First-principles data

Crystal	Symmetry	Functional	Result	measured
AlOBr (aluminum oxide bromide)	Pca2_1	r²SCAN+rVV10	cell volume per atom 19.9 A^3/atom	-
RbB3O5 (rubidium triborate)	I-4	r²SCAN	mass per unit volume 2.95 g cm⁻³; energy relative to competing phases 114 meV/atom; cohesion energy 6.19 eV/atom	-
SnNi3KS2	R-3m	the learned potential PET-OMATPES, at its own relaxed structure and not DFT's	volume V after geometry optimisation with a machine-learned force field 20.54 A^3/atom; MLIP formation energy (MLIP-relaxed structures) -0.540 eV/atom; MLIP energy above competing phases (MLIP-relaxed structures) 101 meV/atom	-
SnRh2Li	Fm-3m	r²SCAN	enthalpy of formation -0.59 eV/atom	-
ScCuSi	Pnma	r²SCAN+rVV10	mass per unit volume 4.90 g cm⁻³; energy relative to competing phases -41 meV/atom; cohesion energy 5.09 eV/atom; density of states at the Fermi level 0.30 per eV per atom	density 4.81 g/cm³ (TiNiSi type, X-ray density, X-ray diffraction)
NaAlBr4	P212121	r²SCAN+rVV10	cell volume per atom 29.9 A^3/atom	-
NbTeSe	P3m1	r²SCAN+rVV10	highest Drude plasma frequency along any direction 4.25 eV; range of the plasma energy ħω_p over all directions (highest minus lowest) 1.94 eV	-
Ba2NaO	Cmme	r²SCAN+rVV10, for the best-conducting or the mean polarisation	energy ħω_pl of the lowest plasma resonance (highest-conductivity or mean polarisation) 3.09 eV	-
TaIn2BrF6	P-3	an independent-particle absorption spectrum (r²SCAN+rVV10, shifted to G0W0's gap)	constringence 21.3; difference in optical absorption threshold between polarizations 0.03 eV; absorption coefficient at 230 nm 14.52 per μm; birefringence at 230 nm 0.189; index of refraction at 230 nm 2.14; theoretical absorption onset relative to the band gap 0.00 eV	-
Be2ThC2	P-3m1	HSE06+D3, of the electrons alone, at long wavelengths	birefringence δ 0.146; optical index n 3.737	-
BaAu4Cd2	Pnnm	r²SCAN	mass per unit volume 11.99 g cm⁻³; energy relative to competing phases 8 meV/atom; cohesion energy 3.04 eV/atom; density of states at the Fermi level 0.34 per eV per atom	-
TlHg2AuRa4	P4/mmm	GGA-PBE	enthalpy of formation -0.46 eV/atom	-
Ba2InSbO6	Fm-3m	r²SCAN	magnetic moment per atom 0.00 μB/atom	-
SnWO4 (tin(II) tungstate)	I4_1/a	r²SCAN+rVV10	cell volume per atom 14.1 A^3/atom	SnWO4 (Pnna): volume 13.65 Å³/atom (diffraction)
HgZnF3	P-31m	r²SCAN, with polar phonons by Feynman's polaron	electron large-polaron effective mass 0.810 m0	-
Hg4TaCl6	P-31m	r²SCAN+rVV10	plasma energy (minimum over polarisation directions) 0.30 eV; solar absorption efficiency of a flat surface 46 %; −ε_1/ε_2 at 633 nm 0.53; reflectance (633 nm) 57 %; visible light transmittance of a film 10 nm thick 86 %; reflectance contrast between polarisations at 633 nm 56 points	-